{"compound": "ZrSnS4", "system": "sheet", "method": "DFT-HSE06", "theoretical smallest direct gap [eV]": 1.885}
{"compound": "Te2P2O9", "space_group": "No. 9", "method": "DFT-PBEsol", "lattice constant a [Å]": 5.378, "lattice constant b [Å]": 13.66, "lattice constant c [Å]": 9.619, "density [g/cm³]": 4.455, "mean distance to the nearest neighbour [Å]": 1.640, "β of the conventional cell [°]": 103.4, "lab value": "a = 5.382, b = 13.699, c = 9.587 Å (single crystal, 298 K, single-crystal X-ray diffraction, on the paper's own axes)"}
{"compound": "YAlGa2N4", "space_group": "I-4", "system": "+0.8% uniaxial strain along [001]", "method": "DFT-r2SCAN", "hole mass (harmonic mean over directions) [m_e]": 1.774, "energy relative to the unstrained cell [meV/atom]": 0.200, "uniaxial stress, positive in tension [GPa]": 0.683}
{"compound": "SnGe", "space_group": "F-43m", "system": "at 4 GPa", "method": "DFT-PBEsol", "shear modulus (Hill average) [GPa]": 33.48, "Young's modulus (Hill average) [GPa]": 86.95, "elastic constant C11 [GPa]": 102.7, "elastic constant C12 [GPa]": 56.57, "elastic constant C44 [GPa]": 42.98}